Computed values

Sr<sub>2</sub>LiAsO [P4/mmm]
functional: PBEsol+D3(BJ)
remark: without LO-TO splitting
ω<sub>max</sub>(Γ): 409 cm^-1

BeCaSi [F-43m]
functional: PBEsol
remark: without LO-TO splitting
ω<sub>max</sub>(Γ): 353 cm^-1

AlB<sub>3</sub>N<sub>4</sub> [P-43m], +1.5% uniaxial strain parallel to [111]
functional: r²SCAN
remark: without LO-TO splitting
ω<sub>max</sub>(Γ): 1036 cm^-1

Ga<sub>2</sub>CrS<sub>4</sub> [P-3m1]
functional: r2SCAN+rVV10
remark: without LO-TO splitting
ω<sub>max</sub>(Γ): 379 cm^-1

HfZrS2Te2 [P-3m1], +1.5% biaxial strain in the (0001) plane
functional: r2SCAN+rVV10
remark: without LO-TO splitting
ω<sub>max</sub>(Γ): 302 cm^-1

LaPt3Al2 [P6/mmm]
functional: r²SCAN
remark: without LO-TO splitting
ω<sub>max</sub>(Γ): 369 cm^-1

cubic antiperovskite Ca<sub>3</sub>GeO, +1.5% uniaxial strain parallel to [001]
functional: r²SCAN
remark: without LO-TO splitting
ω<sub>max</sub>(Γ): 351 cm^-1

burnt lime [P6<sub>3</sub>/mmc]
functional: r²SCAN
remark: without LO-TO splitting
ω<sub>max</sub>(Γ): 535 cm^-1
experimental value: CaO (Fm-3m): highest zone-centre phonon = 295 cm⁻¹ (infrared dielectric response)

InCu<sub>2</sub>Mg<sub>3</sub> [P4/mmm], in the Mg<sub>3</sub>Au<sub>2</sub>In lattice
functional: SG4
remark: without LO-TO splitting
ω<sub>max</sub>(Γ): 268 cm^-1

Sb2SnSe5 [P1]
functional: rVV10
remark: without LO-TO splitting
ω<sub>max</sub>(Γ): 224 cm^-1

anti-CdCl2-type yttrium hypocarbide, (0001) in-plane biaxial strain of +1.6%, no out-of-plane cell relaxation
functional: LDA
remark: without LO-TO splitting
ω<sub>max</sub>(Γ): 383 cm^-1

NaCl-type scandium monosulphide, +1.2% uniaxial strain parallel to [110]
functional: PBEsol
remark: without LO-TO splitting
ω<sub>max</sub>(Γ): 327 cm^-1